Relaxed structures from a DFT study of Er on B's site in BN (F-43m)

They can include metastable forms and reference structures, such as a clean host or a free molecule. Learned potentials proposed many of the starting structures, and made any amorphous part.

A periodic cell (B63ErN64), relaxed in HSE06 with forces of up to 0.15 eV/Å left:
128
Lattice="-7.2194 0 7.2194 0 7.2194 7.2194 -7.2194 7.2194 0" pbc="T T T"
Er -7.221 7.22 0.029
B -1.805 3.611 1.804
B -3.608 5.414 1.804
N -2.707 2.705 2.703
N -4.514 4.513 2.703
N -6.325 6.323 2.704
N -8.116 8.114 2.705
B -1.806 1.805 3.611
B -3.61 3.609 3.609
B -9.032 5.406 3.625
B -5.415 5.414 3.611
B -7.22 7.218 3.613
B -3.61 7.221 3.61
B -5.407 9.031 3.626
B -7.217 10.829 3.611
N -4.513 2.706 4.51
N -6.316 4.512 4.51
N -2.707 4.512 4.51
N -8.123 6.315 4.513
N -4.514 6.314 4.51
N -9.926 8.123 4.511
N -6.317 8.122 4.513
N -8.124 9.925 4.51
B -3.608 1.804 5.414
B -9.031 3.622 5.408
B -5.414 3.611 5.413
B -1.806 3.607 5.414
B -10.816 5.407 5.408
B -7.218 5.414 5.415
B -3.613 5.413 5.414
B -9.024 7.22 5.415
B -5.416 7.217 5.415
B -7.222 9.023 5.415
B -3.623 9.029 5.408
B -5.409 10.815 5.408
N -6.322 2.708 6.319
N -8.123 4.514 6.314
N -4.514 4.512 6.313
N -9.924 6.315 6.314
N -6.318 6.316 6.315
N -2.709 6.32 6.321
N -11.73 8.116 6.32
N -8.122 8.12 6.315
N -4.515 8.122 6.314
N -9.926 9.925 6.313
N -6.317 9.923 6.314
N -8.118 11.729 6.32
B -7.218 3.613 7.218
B -9.024 5.414 7.22
B -5.415 5.414 7.218
B -10.825 7.22 7.219
B -7.22 7.218 7.219
B -3.615 7.217 7.219
B -9.024 9.023 7.218
B -5.416 9.022 7.22
B -10.83 10.828 7.221
B -7.221 10.824 7.218
B -3.61 10.828 7.217
B -12.575 9.082 7.26
B -9.084 12.574 7.261
N -8.115 2.707 8.114
N -9.926 4.512 8.121
N -6.316 4.514 8.121
N -11.731 6.323 8.114
N -8.122 6.317 8.119
N -4.516 6.314 8.121
N -9.924 8.123 8.121
N -6.318 8.12 8.119
N -2.709 8.114 8.114
N -8.124 9.923 8.121
N -4.513 9.925 8.121
N -11.689 9.968 8.123
N -9.97 11.687 8.123
N -6.324 11.73 8.113
N -13.3 8.357 8.349
N -8.358 13.3 8.35
B -5.407 3.624 9.032
B -7.221 5.414 9.023
B -3.625 5.405 9.032
B -9.024 7.217 9.024
B -5.416 7.22 9.023
B -10.815 9.031 9.032
B -7.219 9.023 9.023
B -3.612 9.023 9.024
B -9.033 10.813 9.032
B -5.415 10.827 9.023
B -12.574 7.263 9.082
B -14.394 9.084 9.082
B -7.265 12.572 9.082
B -9.086 14.393 9.083
N -8.124 4.511 9.923
N -9.927 6.314 9.923
N -6.316 6.315 9.922
N -8.123 8.122 9.922
N -4.513 8.122 9.923
N -9.927 9.925 9.927
N -6.316 9.926 9.923
N -11.732 11.73 9.926
N -11.689 8.123 9.967
N -13.534 9.968 9.967
N -8.125 11.688 9.967
N -9.97 13.532 9.968
B -9.025 5.413 10.826
B -5.408 5.407 10.816
B -7.22 7.218 10.824
B -9.031 9.03 10.816
B -5.415 9.024 10.825
B -10.829 10.828 10.83
B -7.222 10.827 10.83
B -10.831 14.436 10.83
N -8.118 6.32 11.726
N -9.967 8.122 11.69
N -6.321 8.117 11.725
N -11.731 9.926 11.731
N -8.124 9.965 11.691
N -13.535 11.691 11.69
N -9.927 11.729 11.731
N -11.692 13.533 11.69
B -9.079 7.259 12.577
B -7.261 9.077 12.577
B -14.398 12.579 12.577
B -12.58 14.397 12.577
N -8.342 8.34 13.308
N -13.316 13.316 13.307
N -9.966 9.965 13.533
N -11.693 11.691 13.532
B -9.08 9.078 14.393
B -12.579 12.578 14.393

A periodic cell (B63ErN64, charge +1, net moment 1 μB), relaxed in HSE06 with forces of up to 0.19 eV/Å left:
128
Lattice="-7.2194 0 7.2194 0 7.2194 7.2194 -7.2194 7.2194 0" pbc="T T T"
B -3.6 3.599 0.012
B -3.616 1.811 1.811
B -5.413 3.61 1.814
B -1.81 3.615 1.809
B -3.607 5.413 1.813
N -2.713 2.713 2.71
N -4.518 4.519 2.707
N -6.331 6.328 2.709
N -8.128 8.125 2.714
B -3.607 0.013 3.606
B -5.413 1.816 3.605
B -1.812 1.812 3.616
B -7.223 3.61 3.618
B -3.614 3.615 3.613
B -0.012 3.602 3.602
B -9.034 5.41 3.628
B -5.419 5.418 3.618
B -1.814 5.414 3.605
B -7.228 7.226 3.62
B -3.613 7.222 3.615
B -5.413 9.029 3.623
N -4.516 2.713 4.513
N -6.319 4.517 4.513
N -2.711 4.519 4.514
N -8.127 6.319 4.515
N -4.517 6.319 4.514
N -9.931 8.129 4.514
N -6.321 8.126 4.515
N -8.128 9.931 4.515
B -5.331 0.005 5.327
B -3.607 1.816 5.412
B -9.027 3.618 5.414
B -5.418 3.619 5.417
B -1.815 3.61 5.412
B -10.796 5.403 5.402
B -7.221 5.418 5.419
B -3.619 5.418 5.418
B -9.024 7.224 5.416
B -5.42 7.22 5.419
B -7.225 9.024 5.417
B -3.621 9.026 5.414
B -5.404 10.796 5.403
N -6.324 2.714 6.321
N -8.126 4.516 6.317
N -4.517 4.516 6.317
N -9.926 6.316 6.314
N -6.321 6.32 6.318
N -2.713 6.325 6.326
N -11.735 8.117 6.317
N -8.125 8.124 6.317
N -4.517 8.125 6.318
N -9.929 9.931 6.316
N -6.317 9.927 6.315
N -8.113 11.743 6.323
B -7.224 3.618 7.224
B -3.617 3.611 7.222
B -12.543 5.333 7.211
B -9.023 5.416 7.223
B -5.419 5.418 7.221
B -10.821 7.223 7.216
B -7.222 7.221 7.221
B -3.62 7.224 7.227
B -9.025 9.026 7.218
B -5.417 9.023 7.223
B -7.222 10.823 7.218
Er -7.148 14.315 7.184
B -12.596 9.087 7.257
B -9.1 12.59 7.267
N -8.124 2.716 8.124
N -9.931 4.516 8.124
N -6.319 4.516 8.123
N -11.737 6.325 8.109
N -8.124 6.319 8.121
N -4.518 6.318 8.125
N -9.928 8.124 8.12
N -6.32 8.124 8.122
N -2.717 8.124 8.126
N -8.124 9.929 8.121
N -4.517 9.932 8.125
N -11.7 9.961 8.123
N -9.969 11.693 8.126
N -6.327 11.743 8.109
N -13.354 8.337 8.322
N -8.365 13.34 8.358
B -5.413 3.621 9.028
B -7.223 5.416 9.022
B -3.628 5.41 9.033
B -9.025 7.22 9.024
B -5.417 7.224 9.023
B -10.82 9.031 9.03
B -7.219 9.026 9.024
B -9.035 10.815 9.034
B -12.593 7.267 9.086
B -14.421 9.081 9.077
B -7.271 12.588 9.1
B -9.093 14.421 9.092
N -8.128 4.516 9.927
N -9.929 6.319 9.926
N -6.316 6.316 9.923
N -8.123 8.124 9.925
N -4.517 8.129 9.928
N -9.928 9.924 9.927
N -6.319 9.931 9.925
N -11.732 11.727 9.922
N -11.699 8.125 9.961
N -13.539 9.963 9.963
N -8.129 11.693 9.967
N -9.975 13.537 9.972
B -5.404 5.403 10.795
B -7.218 7.222 10.818
B -9.03 9.029 10.822
B -10.828 10.825 10.828
N -8.114 6.322 11.73
N -9.959 8.123 11.701
N -6.319 8.118 11.728
N -11.73 9.922 11.73
N -8.124 9.957 11.701
N -13.523 11.687 11.684
N -9.924 11.727 11.731
N -11.687 13.522 11.684
B -7.214 5.336 12.542
B -9.08 7.262 12.596
B -7.257 9.08 12.598
N -13.224 13.246 13.211
N -8.309 8.314 13.359
N -9.959 9.958 13.538
N -11.687 11.687 13.52
B -9.07 9.072 14.422

A periodic cell (B63ErN64, charge +2, net moment 2 μB), relaxed in HSE06 with forces of up to 0.39 eV/Å left:
128
Lattice="-7.2194 0 7.2194 0 7.2194 7.2194 -7.2194 7.2194 0" pbc="T T T"
B -3.622 3.62 0.01
Er -0.087 0.085 0.146
B -3.616 1.808 1.81
B -1.81 3.615 1.809
B -3.602 5.407 1.805
N -2.703 2.702 2.699
N -4.508 4.507 2.7
N -6.321 6.32 2.691
N -8.106 8.104 2.69
B -3.621 0.004 3.621
B -5.405 1.806 3.599
B -1.809 1.808 3.611
B -7.197 3.605 3.608
B -3.607 3.605 3.606
B -0.005 3.619 3.621
B -9.034 5.405 3.635
B -5.403 5.401 3.607
B -1.807 5.404 3.598
B -7.214 7.213 3.619
B -3.606 7.196 3.608
B -5.406 9.033 3.635
N -4.507 2.704 4.504
N -6.311 4.51 4.505
N -2.705 4.506 4.504
N -8.12 6.313 4.508
N -4.512 6.309 4.505
N -9.921 8.121 4.505
N -6.314 8.119 4.509
N -8.122 9.92 4.506
B -3.599 1.805 5.405
B -9.033 3.635 5.408
B -5.4 3.614 5.399
B -1.807 3.598 5.405
B -10.824 5.416 5.417
B -7.214 5.415 5.413
B -3.616 5.399 5.399
B -9.021 7.22 5.416
B -5.417 7.213 5.413
B -7.222 9.019 5.416
B -3.637 9.031 5.408
B -5.418 10.823 5.417
N -6.313 2.704 6.314
N -8.12 4.512 6.311
N -4.511 4.509 6.306
N -9.923 6.317 6.314
N -6.316 6.314 6.312
N -2.707 6.312 6.313
N -11.72 8.124 6.317
N -8.12 8.119 6.313
N -4.514 8.118 6.311
N -9.923 9.922 6.308
N -6.318 9.921 6.314
N -8.125 11.719 6.317
B -7.211 3.623 7.211
B -3.607 3.606 7.199
B -9.021 5.418 7.22
B -5.416 5.414 7.213
B -10.814 7.221 7.218
B -7.219 7.218 7.217
B -3.625 7.21 7.211
B -9.02 9.019 7.216
B -5.42 9.019 7.22
B -12.543 9.091 7.221
B -7.223 10.813 7.217
B -9.094 12.542 7.22
N -8.107 2.698 8.106
N -9.923 4.51 8.119
N -6.314 4.511 8.118
N -11.723 6.323 8.118
N -8.12 6.316 8.118
N -4.513 6.312 8.118
N -9.922 8.123 8.121
N -6.317 8.119 8.118
N -2.701 8.106 8.105
N -8.124 9.921 8.121
N -4.511 9.921 8.119
N -11.682 9.973 8.131
N -9.974 11.681 8.131
N -6.324 11.722 8.118
N -13.234 8.39 8.359
N -8.396 13.231 8.361
B -5.404 3.634 9.033
B -7.22 5.417 9.021
B -3.636 5.402 9.034
B -9.02 7.216 9.019
B -5.418 7.219 9.021
B -10.802 9.031 9.03
B -7.218 9.019 9.019
B -9.033 10.8 9.03
B -5.408 10.82 9.025
B -12.544 7.228 9.082
B -14.4 9.104 9.096
B -7.229 12.543 9.082
B -9.107 14.4 9.096
N -8.122 4.509 9.919
N -9.924 6.311 9.921
N -6.317 6.316 9.922
N -8.123 8.122 9.921
N -4.51 8.121 9.919
N -9.927 9.925 9.929
N -6.312 9.923 9.921
N -11.736 11.734 9.933
N -11.685 8.133 9.969
N -13.525 9.97 9.97
N -8.135 11.684 9.968
N -9.972 13.522 9.969
B -5.416 5.414 10.826
B -7.22 7.218 10.815
B -9.03 9.027 10.803
B -10.833 10.831 10.835
N -8.122 6.316 11.721
N -9.963 8.134 11.693
N -6.317 8.121 11.721
N -11.735 9.93 11.736
N -8.135 9.961 11.694
N -13.54 11.709 11.71
N -9.932 11.733 11.736
N -11.71 13.538 11.709
B -9.084 7.202 12.554
B -7.204 9.082 12.554
B -14.414 12.595 12.597
B -12.595 14.412 12.597
N -8.372 8.369 13.244
N -13.388 13.389 13.38
N -9.966 9.964 13.523
N -11.711 11.709 13.538
B -9.1 9.098 14.422
B -12.597 12.596 14.413

A periodic cell (B63ErN64, charge +2), relaxed in DD-RSH-CAM with forces of up to 0.50 eV/Å left:
128
Lattice="-7.2194 0 7.2194 0 7.2194 7.2194 -7.2194 7.2194 0" pbc="T T T"
Er -7.225 7.214 0.37
N -2.704 2.702 2.688
N -4.517 4.515 2.688
N -6.34 6.339 2.662
N -8.099 8.098 2.662
B -3.629 0.006 3.622
B -1.814 1.812 3.597
B -7.213 3.59 3.622
B -3.61 3.609 3.592
B -0.008 3.628 3.623
B -9.04 5.398 3.645
B -5.407 5.405 3.597
B -7.22 7.218 3.612
B -3.592 7.211 3.622
B -5.399 9.039 3.645
N -4.509 2.71 4.492
N -6.316 4.519 4.495
N -2.712 4.507 4.492
N -8.122 6.316 4.502
N -4.521 6.314 4.494
N -9.919 8.123 4.494
N -6.317 8.121 4.502
N -8.124 9.918 4.494
B -3.599 1.81 5.385
B -9.022 3.612 5.417
B -5.409 3.619 5.386
B -1.811 3.598 5.386
B -10.825 5.416 5.417
B -7.216 5.416 5.412
B -3.622 5.407 5.385
B -9.022 7.222 5.412
B -5.418 7.215 5.412
B -7.223 9.02 5.412
B -3.614 9.021 5.416
B -5.417 10.825 5.417
N -6.302 2.725 6.302
N -8.117 4.514 6.311
N -4.513 4.511 6.3
N -9.923 6.321 6.311
N -6.317 6.316 6.308
N -2.728 6.3 6.3
N -11.712 8.137 6.301
N -8.122 8.121 6.308
N -4.516 8.116 6.31
N -9.927 9.925 6.3
N -6.323 9.922 6.311
N -8.138 11.711 6.302
B -5.318 1.9 7.154
B -7.207 3.628 7.209
B -3.61 3.609 7.162
B -1.901 5.319 7.153
B -9.019 5.419 7.218
B -5.418 5.417 7.213
B -10.809 7.231 7.209
B -7.22 7.218 7.217
B -3.63 7.205 7.209
B -9.021 9.02 7.213
B -5.42 9.018 7.217
B -7.233 10.808 7.209
B -3.61 10.828 7.218
N -8.101 2.71 8.107
N -9.924 4.514 8.115
N -6.31 4.518 8.12
N -11.727 6.337 8.107
N -8.12 6.318 8.117
N -4.519 6.309 8.12
N -9.921 8.129 8.12
N -6.32 8.119 8.116
N -2.713 8.1 8.108
N -8.13 9.919 8.12
N -4.515 9.923 8.114
N -6.339 11.726 8.107
N -11.667 9.991 8.164
N -9.991 11.666 8.164
N -13.172 8.485 8.311
N -8.486 13.173 8.31
B -9.027 3.62 9.021
B -5.405 3.657 9.046
B -10.818 5.412 9.021
B -7.221 5.422 9.023
B -3.658 5.404 9.046
B -9.017 7.218 9.023
B -5.424 7.219 9.022
B -10.781 9.033 9.046
B -7.219 9.015 9.023
B -3.622 9.025 9.021
B -9.034 10.78 9.046
B -5.413 10.816 9.021
B -7.181 1.937 9.079
B -1.938 7.18 9.078
B -12.502 7.257 9.079
B -7.259 12.501 9.078
N -8.122 4.513 9.919
N -9.925 6.317 9.919
N -6.318 6.316 9.925
N -8.122 8.121 9.924
N -4.515 8.12 9.919
N -9.918 9.918 9.95
N -6.318 9.924 9.919
N -11.74 11.739 9.95
N -11.678 8.142 9.973
N -13.516 9.98 9.973
N -8.143 11.677 9.973
N -9.98 13.514 9.973
B -9.024 5.415 10.818
B -5.423 5.422 10.837
B -7.22 7.218 10.823
B -9.017 9.015 10.837
B -5.416 9.022 10.818
B -10.829 10.828 10.847
N -8.124 6.315 11.719
N -9.946 8.114 11.714
N -6.316 8.122 11.719
N -11.729 9.929 11.744
N -8.115 9.944 11.715
N -13.544 11.712 11.715
N -9.93 11.727 11.744
N -11.713 13.542 11.714
B -7.204 5.397 12.593
B -9.043 7.235 12.592
B -5.396 7.202 12.592
B -7.237 9.04 12.593
N -8.246 8.242 13.386
N -13.413 13.413 13.385
N -9.949 9.947 13.537
N -11.71 11.709 13.537
B -9.059 9.056 14.388
B -12.601 12.6 14.388

A periodic cell (B63ErN64, charge +2), relaxed in DD-RSH-CAM with forces of up to 0.20 eV/Å left:
128
Lattice="-7.2194 0 7.2194 0 7.2194 7.2194 -7.2194 7.2194 0" pbc="T T T"
Er -7.218 7.219 0.256
N -2.708 2.707 2.695
N -4.512 4.511 2.695
N -6.329 6.327 2.683
N -8.111 8.109 2.683
B -3.627 0.01 3.62
B -1.821 1.82 3.612
B -7.209 3.591 3.62
B -3.61 3.609 3.604
B -0.012 3.626 3.62
B -9.036 5.402 3.641
B -5.399 5.397 3.613
B -7.22 7.218 3.619
B -3.593 7.207 3.62
B -5.404 9.034 3.642
N -4.511 2.707 4.5
N -6.312 4.512 4.503
N -2.709 4.51 4.5
N -8.122 6.316 4.506
N -4.514 6.311 4.503
N -9.926 8.126 4.503
N -6.318 8.121 4.506
N -8.128 9.925 4.503
B -3.606 1.811 5.4
B -9.025 3.617 5.411
B -5.408 3.613 5.4
B -1.813 3.605 5.4
B -10.822 5.414 5.411
B -7.215 5.415 5.413
B -3.615 5.406 5.4
B -9.024 7.223 5.414
B -5.416 7.213 5.414
B -7.225 9.022 5.414
B -3.619 9.023 5.411
B -5.415 10.82 5.412
N -6.312 2.71 6.31
N -8.118 4.513 6.311
N -4.512 4.511 6.305
N -9.926 6.32 6.311
N -6.316 6.314 6.31
N -2.713 6.311 6.31
N -11.727 8.126 6.31
N -8.124 8.122 6.31
N -4.515 8.117 6.311
N -9.928 9.926 6.305
N -6.322 9.924 6.311
N -8.128 11.726 6.31
B -5.329 1.89 7.186
B -7.211 3.624 7.211
B -3.611 3.608 7.193
B -1.892 5.328 7.186
B -9.019 5.419 7.216
B -5.417 5.415 7.214
B -10.814 7.228 7.211
B -7.22 7.218 7.215
B -3.625 7.209 7.211
B -9.023 9.021 7.214
B -5.421 9.018 7.217
B -7.229 10.813 7.211
B -3.61 10.828 7.217
N -8.108 2.708 8.11
N -9.924 4.514 8.115
N -6.312 4.513 8.118
N -11.73 6.33 8.11
N -8.121 6.317 8.116
N -4.514 6.311 8.118
N -9.925 8.126 8.118
N -6.319 8.119 8.116
N -2.71 8.107 8.11
N -8.127 9.924 8.118
N -4.516 9.923 8.115
N -11.687 9.971 8.132
N -9.972 11.685 8.131
N -6.331 11.729 8.11
N -13.207 8.45 8.373
N -8.453 13.206 8.374
B -9.031 3.62 9.023
B -5.404 3.643 9.034
B -10.818 5.407 9.023
B -7.22 5.42 9.019
B -3.645 5.402 9.034
B -9.018 7.219 9.019
B -5.421 7.218 9.02
B -10.795 9.034 9.034
B -7.22 9.017 9.02
B -3.621 9.03 9.023
B -9.036 10.793 9.034
B -5.409 10.817 9.023
B -7.213 1.918 9.097
B -12.52 7.225 9.097
B -1.92 7.211 9.097
B -7.227 12.518 9.097
N -8.124 4.512 9.917
N -9.926 6.314 9.917
N -6.316 6.315 9.92
N -8.123 8.122 9.92
N -4.514 8.123 9.917
N -9.925 9.923 9.931
N -6.316 9.925 9.918
N -11.734 11.733 9.931
N -11.685 8.135 9.968
N -13.522 9.972 9.968
N -8.137 11.684 9.968
N -9.974 13.521 9.967
B -9.024 5.414 10.819
B -5.415 5.414 10.82
B -7.22 7.219 10.816
B -9.024 9.023 10.82
B -5.415 9.023 10.819
B -10.83 10.828 10.837
N -8.122 6.316 11.715
N -9.952 8.12 11.702
N -6.317 8.121 11.715
N -11.731 9.927 11.736
N -8.121 9.949 11.703
N -13.538 11.707 11.703
N -9.928 11.729 11.736
N -11.708 13.537 11.702
B -7.2 5.386 12.578
B -9.054 7.238 12.578
B -5.386 7.198 12.578
B -7.24 9.051 12.578
N -8.273 8.27 13.355
N -13.386 13.387 13.356
N -9.953 9.952 13.532
N -11.706 11.705 13.532
B -9.069 9.067 14.388
B -12.59 12.59 14.388

A periodic cell (B63ErN64, charge +1, net moment 1 μB), relaxed in DD-RSH-CAM with forces of up to 0.13 eV/Å left:
128
Lattice="-7.2194 0 7.2194 0 7.2194 7.2194 -7.2194 7.2194 0" pbc="T T T"
Er -7.218 7.22 0.237
N -2.706 2.704 2.695
N -4.515 4.513 2.695
N -6.333 6.331 2.682
N -8.107 8.106 2.682
B -1.811 1.809 3.604
B -3.61 3.609 3.601
B -9.037 5.401 3.636
B -5.41 5.408 3.604
B -7.22 7.218 3.614
B -5.402 9.036 3.636
N -4.511 2.708 4.5
N -6.316 4.515 4.501
N -2.71 4.509 4.5
N -8.123 6.316 4.507
N -4.517 6.315 4.501
N -9.923 8.122 4.501
N -6.317 8.121 4.507
N -8.124 9.921 4.501
B -3.603 1.809 5.4
B -9.026 3.617 5.412
B -5.41 3.615 5.401
B -1.81 3.602 5.401
B -10.821 5.413 5.412
B -7.217 5.415 5.413
B -3.618 5.408 5.4
B -9.023 7.221 5.413
B -5.417 7.215 5.413
B -7.223 9.022 5.413
B -3.618 9.024 5.412
B -5.414 10.82 5.412
N -6.311 2.716 6.312
N -8.12 4.514 6.312
N -4.514 4.513 6.304
N -9.924 6.319 6.312
N -6.318 6.316 6.311
N -2.718 6.309 6.312
N -11.722 8.128 6.312
N -8.122 8.121 6.311
N -4.516 8.118 6.312
N -9.925 9.924 6.304
N -6.32 9.923 6.312
N -8.129 11.721 6.313
B -5.324 1.894 7.214
B -7.211 3.621 7.212
B -3.61 3.609 7.202
B -1.896 5.323 7.214
B -9.021 5.417 7.218
B -5.417 5.415 7.213
B -10.817 7.228 7.212
B -7.22 7.218 7.217
B -3.623 7.209 7.212
B -9.023 9.022 7.213
B -5.419 9.02 7.218
B -7.229 10.816 7.212
N -8.107 2.708 8.109
N -9.925 4.513 8.116
N -6.313 4.516 8.119
N -11.729 6.331 8.11
N -8.121 6.317 8.116
N -4.518 6.311 8.119
N -9.922 8.125 8.119
N -6.319 8.12 8.117
N -2.71 8.106 8.11
N -8.127 9.921 8.119
N -4.514 9.924 8.116
N -11.677 9.981 8.129
N -9.983 11.675 8.129
N -6.333 11.729 8.11
N -13.225 8.432 8.35
N -8.434 13.225 8.349
B -9.026 3.615 9.022
B -5.401 3.639 9.033
B -10.823 5.412 9.022
B -7.22 5.418 9.021
B -3.641 5.4 9.033
B -9.02 7.218 9.021
B -5.419 7.219 9.021
B -10.799 9.037 9.033
B -7.22 9.019 9.021
B -3.617 9.025 9.022
B -9.038 10.798 9.033
B -5.414 10.822 9.022
B -7.181 1.904 9.086
B -1.905 7.179 9.086
B -12.534 7.257 9.086
B -7.259 12.533 9.086
N -8.123 4.512 9.919
N -9.926 6.316 9.919
N -6.317 6.316 9.921
N -8.123 8.121 9.921
N -4.514 8.121 9.919
N -9.923 9.922 9.935
N -6.317 9.925 9.919
N -11.735 11.734 9.935
N -11.683 8.134 9.97
N -13.523 9.974 9.97
N -8.136 11.682 9.97
N -9.976 13.522 9.97
B -7.222 3.621 10.836
B -9.025 5.413 10.821
B -5.415 5.414 10.824
B -10.818 7.217 10.836
B -7.22 7.218 10.822
B -3.622 7.22 10.836
B -9.024 9.023 10.824
B -5.415 9.023 10.821
B -10.83 10.828 10.837
B -7.218 10.816 10.836
N -8.122 6.316 11.719
N -9.953 8.118 11.704
N -6.318 8.121 11.719
N -11.73 9.928 11.737
N -8.119 9.952 11.704
N -13.54 11.705 11.704
N -9.929 11.728 11.737
N -11.706 13.538 11.704
B -9.058 7.242 12.585
B -7.244 9.056 12.585
B -14.415 12.6 12.585
B -12.601 14.414 12.585
N -8.282 8.278 13.351
N -13.377 13.378 13.351
N -9.955 9.953 13.534
N -11.704 11.703 13.534
B -9.067 9.065 14.389
B -10.83 10.828 14.435
B -12.592 12.591 14.389

A periodic cell (B63ErN64), relaxed in DD-RSH-CAM with forces of up to 0.22 eV/Å left:
128
Lattice="-7.2194 0 7.2194 0 7.2194 7.2194 -7.2194 7.2194 0" pbc="T T T"
Er -7.221 7.221 0.029
B -1.805 3.611 1.805
B -3.608 5.414 1.804
N -2.707 2.705 2.703
N -4.514 4.513 2.703
N -6.325 6.323 2.704
N -8.115 8.114 2.705
B -1.806 1.805 3.611
B -3.61 3.609 3.609
B -5.415 5.414 3.611
B -7.22 7.218 3.614
B -5.407 9.031 3.626
N -4.513 2.706 4.51
N -6.316 4.512 4.51
N -2.707 4.512 4.51
N -8.124 6.314 4.513
N -4.513 6.315 4.51
N -9.926 8.122 4.51
N -6.317 8.122 4.513
N -8.124 9.925 4.51
B -5.414 3.611 5.413
B -1.806 3.606 5.414
B -10.815 5.407 5.407
B -7.218 5.414 5.415
B -3.613 5.413 5.414
B -9.024 7.22 5.415
B -5.416 7.217 5.415
B -10.827 9.024 5.414
B -7.221 9.023 5.415
B -3.623 9.03 5.408
B -5.408 10.814 5.408
N -6.322 2.708 6.32
N -8.123 4.514 6.314
N -4.514 4.512 6.313
N -9.924 6.315 6.314
N -6.318 6.316 6.315
N -2.709 6.32 6.321
N -11.73 8.116 6.32
N -8.122 8.12 6.315
N -4.515 8.121 6.313
N -9.926 9.925 6.313
N -6.317 9.923 6.314
N -8.118 11.729 6.32
B -7.218 3.613 7.218
B -9.024 5.414 7.22
B -5.415 5.414 7.218
B -10.825 7.22 7.219
B -7.22 7.218 7.219
B -3.615 7.217 7.219
B -9.024 9.023 7.218
B -5.416 9.022 7.22
B -10.83 10.828 7.223
B -7.221 10.824 7.218
B -12.574 9.083 7.262
B -9.085 12.573 7.263
N -8.115 2.708 8.113
N -9.927 4.512 8.12
N -6.316 4.514 8.121
N -11.731 6.323 8.114
N -8.122 6.317 8.119
N -4.516 6.314 8.121
N -9.924 8.123 8.121
N -6.318 8.12 8.119
N -2.709 8.114 8.114
N -8.124 9.923 8.121
N -4.513 9.925 8.12
N -11.689 9.969 8.122
N -9.97 11.687 8.123
N -6.325 11.73 8.113
N -13.3 8.358 8.35
N -8.359 13.299 8.351
B -5.407 3.624 9.032
B -7.221 5.414 9.023
B -9.024 7.217 9.024
B -5.416 7.219 9.023
B -10.815 9.031 9.032
B -7.219 9.023 9.023
B -3.613 9.023 9.024
B -9.033 10.812 9.033
B -5.415 10.826 9.024
B -10.845 12.624 9.032
B -12.573 7.266 9.083
B -14.392 9.085 9.083
B -7.268 12.571 9.084
B -9.087 14.391 9.084
N -8.123 4.511 9.923
N -9.927 6.315 9.923
N -6.316 6.314 9.921
N -8.124 8.122 9.921
N -4.513 8.122 9.923
N -9.927 9.925 9.926
N -6.316 9.926 9.923
N -11.732 11.73 9.926
N -11.689 8.123 9.968
N -13.535 9.968 9.968
N -8.125 11.687 9.968
N -9.971 13.533 9.968
B -9.025 5.413 10.826
B -5.408 5.406 10.815
B -10.829 7.222 10.83
B -7.22 7.219 10.824
B -9.032 9.03 10.816
B -5.415 9.024 10.825
B -14.436 10.829 10.83
B -10.829 10.828 10.83
B -7.223 10.827 10.83
B -9.033 12.625 10.845
B -10.83 14.434 10.83
N -8.118 6.321 11.725
N -9.967 8.122 11.69
N -6.322 8.117 11.725
N -11.731 9.926 11.731
N -8.123 9.965 11.69
N -13.535 11.691 11.69
N -9.927 11.73 11.731
N -11.692 13.533 11.69
B -9.08 7.261 12.577
B -7.263 9.078 12.576
B -9.031 10.841 12.627
B -14.396 12.578 12.576
B -12.579 14.395 12.575
N -8.343 8.341 13.307
N -13.315 13.314 13.305
N -9.967 9.965 13.534
N -11.692 11.691 13.532
B -9.081 9.079 14.391
B -10.83 10.828 14.435
B -12.577 12.577 14.391
